First-principles data

Formula  Space group  Case  Method  Remark  Highest zone-center phonon frequency [cm-1]  measured
germanium selenide  -  nanosheet  PET-OMat-S (machine-learned potential)  without LO-TO splitting  232  -
wurtzite zinc sulphide  -  -  Stillinger-Weber (force field)  without LO-TO splitting  474  ZnS (F-43m): highest zone-centre phonon 276.9 cm⁻¹ (inelastic neutron scattering at room temperature)
Al2Cu  I4/mmm  -  EAM (force field)  without LO-TO splitting  323  -
Sr₃ZnFe₂O₆  P4/mmm  -  SevenNet-l3i5 (machine-learned potential)  without LO-TO splitting  467  -
B2 YZn  Pm-3m  +2% biaxial strain in the (111) plane, other dimensions held  LDA  without LO-TO splitting  149  -
Ir2NiSi6  I4/mmm  -  optB88-vdW  without LO-TO splitting  385  -
Al6P5As  P3m1  +1% biaxial strain in the (0001) plane  PBEsol  without LO-TO splitting  466  -
In₃P₂As  Imm2  -  PBEsol  without LO-TO splitting  322  -
YAl2N3  P-3m1  -  PBE  without LO-TO splitting  699  -
A-type yttria  P3̄m1  +3% shear, axes [112̄0] and [0001]  PBEsol  without LO-TO splitting  511  unstrained Y2O3 (Ia-3): highest zone-centre phonon 592 cm⁻¹ (powder, Raman)
PbZnS₂  P4̄m2  -  PBEsol  without LO-TO splitting  282  -
La₃Al  Pm3̄m  keeping the La₃In lattice  PET-OMat-S (machine-learned potential)  without LO-TO splitting  121  -
Ga₂AlNAs₂  I4̄m2  -  PBE  without LO-TO splitting  444  -
Al₃PAs₂  Imm2  -  LDA  without LO-TO splitting  425  -
Cd7SeSTe5  Cm  -  PET-MAD-S 1.6 (machine-learned potential)  without LO-TO splitting  250  -
ordered Hg₀.₂₅Zn₀.₇₅S₀.₅Se₀.₅  P3m1  -  PBE+D4  without LO-TO splitting  325  -
MgAl₂PbO₆  P4/mmm  -  MACE-MPA-0 (machine-learned potential)  without LO-TO splitting  705  -
NaCrSe₂  R3̄m  -  PBE  without LO-TO splitting  257  -
NaTlSb2Se4  C2/m  -  PET-OMAD-S (machine-learned potential)  without LO-TO splitting  180  -
ordered InSe₀.₅S₀.₅  P6̄m2  under biaxial strain of +2% in the (0001) plane  PBE+D3(BJ)  without LO-TO splitting  262  -
La₂Au₄CdGe  R3̄m  -  SevenNet-l3i5 (machine-learned potential)  doubtful: it relaxed to a cell whose proportions differ from the given one's by over 8%; without LO-TO splitting  124  -
germanium-III  -  -  Tersoff (force field)  without LO-TO splitting  292  Ge (diamond, Fd-3m): highest zone-centre phonon 300.7 cm⁻¹ (single crystal, 298 K, Raman scattering)
In2Ga2SeTe3  Fmm2  +2.4% biaxial strain in the (001) plane  PBE  without LO-TO splitting  229  -
titanium orthosilicate  Cmmm  -  PBE  without LO-TO splitting  833  -
ordered TiGa₀.₅Al₀.₅  P4/mmm  -  PBE  without LO-TO splitting  297  -
ordered PbS₀.₇₅Se₀.₂₅  Cmmm  +3% equibiaxial strain in (001), other strain components zero  PBE  without LO-TO splitting  198  -
ordered In₀.₇₅Ga₀.₂₅Sb  P4̄3m  -  PET-OMAD-S (machine-learned potential)  without LO-TO splitting  191  -
vacancy-ordered double perovskite rubidium hexaiodoplatinate  -  under biaxial strain of +1.5% in the (001) plane  PBEsol  without LO-TO splitting  184  -
magnesite (MgCO3)  R-3c  +3% biaxial strain in the (0001) plane, other dimensions held  PET-MAD-S 1.6 (machine-learned potential)  without LO-TO splitting  1407  unstrained MgCO3 (R-3c): highest zone-centre phonon 1446 cm⁻¹ (single crystal, Raman)
ordered AlAs₀.₅Sb₀.₅  Pmm2  -  PBEsol  without LO-TO splitting  357  -
InGaAlSb₃  P3m1  -  PBEsol  without LO-TO splitting  313  -
ordered W₀.₅Mo₀.₅O₃  P4cc  under biaxial strain of -1% in the (100) plane  CHGNet 0.3.0 (machine-learned potential)  without LO-TO splitting  1046  -